First-principles data

crystal & symmetry & case & theory & remark & result & experiment \\
\hline
K$_2$Ba$_3$Sr$_2$Ca & R3m & - & DFT (PBE) & - & cell volume per atom 60 A^3/atom & - \\
hexagonal CoNiP & - & - & LDA (VWN) & doubtful & density of states within about 0.4 eV of the Fermi energy 0.585 states/eV per atom & - \\
Ru4AsP & P4mm & Zn substituting for As, 1 in 4 & PET-OMAD-S (machine-learned potential) & - & energy of substitution 1.3 eV & - \\
orthorhombic tungsten ditelluride & - & free-standing 2D crystal, thickness 1 layer & PBE+D3(BJ) & - & formation enthalpy 0.0 eV atom⁻¹ & - \\
ordered Ga$_{0.8}$Al$_{0.2}$P & I$\bar{4}$m2 & - & PBE+D3(BJ) & doubtful: it includes the strain energy of another functional's geometry & formation enthalpy -0.5 eV atom⁻¹ & - \\
Hf$_2$S$_2$SeTe & P3m1 & $\mathrm{Lu_{Hf}}$ defect (6-fold site), 1 out of 8 & MACE-MPA-0 (machine-learned potential) & doubtful: it includes the strain energy of another functional's geometry & energy of substitution -0.3 eV & - \\
WMoS3Se & Cm & sheet, 2 layers & r²SCAN+D3(BJ) & - & orientationally averaged effective hole mass (harmonic average) 1.132 m0 & - \\
A15 triniobium aluminide & Pm$\bar{3}$n & - & DFT (PBEsol) & - & ρ$_{calc}$ 7.459 g/cm^3; mean distance to the closest neighbouring atom 2.648 angstrom; cell parameter a 5.144 angstrom; Al–neighbour distance averaged over the 12 closest atoms 2.876 angstrom & density 7.272 g/cm³ (X-ray), a = 5.198 Å (A15, filaments in reacted powder-metallurgy wire, probably off-stoichiometric or oxygen-containing, X-ray diffraction) \\
TiZrC2 & P4/mmm & - & DFT (PBE) & - & formation enthalpy -0.8 eV atom⁻¹ & - \\
Sc6MgCdC2 & Fm-3m & Sn substituting for Mg, 1 in 4 & DFT (PBEsol) & - & cell parameter a 9.066 angstrom; average distance from the dopant site to its 12 nearest neighbors 3.177 angstrom; lattice volume change on a per-atom basis -0.795 % & - \\
reidite (ZrSiO4) & I41/a & - & r²SCAN+rVV10 & - & cell volume per atom 10 A^3/atom & volume 10.09 Å³/atom (diffraction) \\
Sb$_2$STe$_2$ & P3m1 & neutral $\mathrm{V_{Sb}}$ defect (site 5 of 6), 45-atom simulation cell & HSEsol & - & theoretical maximum gap around the Fermi energy 0.318 eV; theoretical highest occupied to lowest unoccupied eigenvalue gap 0.000 eV & - \\